Simulation summary

When the (121) surface of ZrPd2Zn (Pmmn) is calculated with r²SCAN, the surface energy is 1.65 J/m².

In the lab, SrZn2Sb2 (P-3m1) shows a volume of 27.06 Å³/atom (diffraction). When trigonal SrZn₂Sb₂ (P3̄m1, #164) is calculated with r²SCAN, the volume is 27.2 Å³ per atom.

When rhombohedral Mn₁₂Ge₅ (R32, #155) is calculated with r²SCAN (remark: the magnetic order is undecided), the largest atomic moment is 3.76 μB, the magnetisation is 0.34 T, the size of the spin polarisation at Fermi level is 11 % and the lead of parallel spins over the best other order is -81 meV per magnetic atom.

When tetragonal Li₂ZnSiTe₄ (I4̄2m, #121) is calculated with r²SCAN+rVV10, the theoretical band gap is 1.34 eV.

When monoclinic In₈TiSi₇O₂₈ (010) (Cm, #8) is calculated with r²SCAN, the surface energy is 1.36 J/m².

When BaSnTeO6 (P312) is calculated with r²SCAN, the energy of the cheapest swap of two unlike atoms is 1.19 eV.

When tetragonal Cs₂CrCl₄ (cesium tetrachlorochromate(II)) (I4/mmm, #139) is calculated with r²SCAN (remark: the magnetic order is undecided), the net moment is 0.57 μB per atom.

When monoclinic FeNiSb₄ (110) (P2/m, #10) is calculated with r²SCAN, the surface energy is 0.68 J/m².

We ran HSE06, as a correction to r²SCAN+rVV10 on monoclinic Ca₂Ti₃O₈ (100) (C2/m, #12) (atoms: as cut, against: water) and found that its ionisation energy by HSE06 is 2.60 eV and its electron affinity by HSE06 is -1.83 eV.

When interstitial Ne in orthorhombic LaInO3 (Pnma) is calculated with r²SCAN, the binding energy of one added Ne atom is -2.81 eV, the volume that one added Ne atom takes up is 7.8 Å³ and the change of the cell's net moment with one Ne atom added is 0.00 μB.

We ran r²SCAN on cubic CuSn₄S₈ (111) (F4̄3m, #216) and found that its adsorption energy of whole H2O in r2SCAN is -0.33 eV.

We ran r²SCAN on tetragonal BaMg₉Ag₂ (I4₁/amd, #141) and found that its shear modulus is 23 GPa and its Young's modulus is 58 GPa.

We ran r²SCAN on rhombohedral CaHfSb₂ (R3̄m, #166) and found that its net moment is 0.00 μB per atom.

When Y2Hf2N3 (R-3m) is calculated with r²SCAN, the largest atomic moment is 0.13 μB, the magnetisation is 0.00 T and the size of the spin polarisation at Fermi level is 0.00 %.

We ran r²SCAN on the (20-21) surface of D019 WIr3 (P63/mmc) and found that its work function is 5.23 eV.

We ran r²SCAN on tetragonal TiCd (P4/nmm, #129) and found that its net moment is 0.00 μB per atom.

When orthorhombic BaAg₃Te₃ (Immm, #71) is calculated with r²SCAN+rVV10, the energy of formation is -0.60 eV per atom.

We ran HSE06 on triclinic Ba₃Te₄O₁₁ (P1̄, #2) and found that its theoretical band gap is 4.37 eV.

When rhombohedral Sb₄Te₃ (R3̄m, #166) is calculated with r²SCAN+D4, the elongation of the equilibrium shape is 1, the flatness of the equilibrium shape is 2.85, the share of the equilibrium shape on its main form of face is 56 %, the mean surface energy of the equilibrium shape is 0.26 J/m², the formation energy of a 5 nm particle is -0.007 eV per atom and the sphericity of the equilibrium shape is 0.76.

We ran r²SCAN on Ga2SiTe (P-4m2) and found that its net moment is 0.00 μB per atom.

When CeAu2In (Fm-3m) is calculated with r²SCAN, the shear modulus is 17 GPa and the Young's modulus is 48 GPa.

We ran r²SCAN on rhombohedral Cu₃VSe₃S (R3m, #160) and found that its volume is 21.1 Å³ per atom.

We ran r²SCAN on Sr2PbN2 (P42/mbc) and found that its bulk modulus is 62 GPa.

When orthorhombic TiNiGe (112) (Pnma, #62) (NM calculation) is calculated with r²SCAN, the surface energy is 2.04 J/m².

When monoclinic In₂₄IrSi₂₃O₇₂ (C2, #5) is calculated with r²SCAN, the theoretical band gap is 0.63 eV.

We ran r²SCAN+rVV10 on tetragonal LaIr₂As₂ (111) (P4/nmm, #129) and found that its surface energy is 1.25 J/m².

When hexagonal Ho₅Ir₃ (P6₃/mcm, #193) is calculated with r²SCAN, the bulk modulus is 93 GPa.

We ran r²SCAN on monoclinic Hf₂Ni₇ (021) (C2/m, #12) (NM calculation) and found that its work function is 4.33 eV.

We ran HSE06 on monoclinic Sr₁₂Lu₂₃BiO₄₈ (Cm, #8) and found that its theoretical band gap with spin-orbit coupling is 3.87 eV.

We ran the study of a defect in HSE06 (with r²SCAN's lattice and size correction) on Fᵢ in monoclinic InAl₂P₃ (Cc, #9) and found that its defect's donor level by HSE06, below the conduction-band bottom is 1.77 eV, its defect's acceptor level by HSE06, above the valence-band top is 0.56 eV and its defect's deepest level by HSE06, from the nearer band edge is 0.56 eV.

When tetragonal CuBe₂GaTe₄ (I4̄2m, #121) is calculated with DD-r²SCANH with spin-orbit coupling, the excess of the least direct gap over the band gap by DD-r2SCANH is 0.70 eV.

When tetragonal Ca₂TiO₄ (I4/mmm, #139) is calculated with r²SCAN+rVV10, the net moment is 0.00 μB per atom.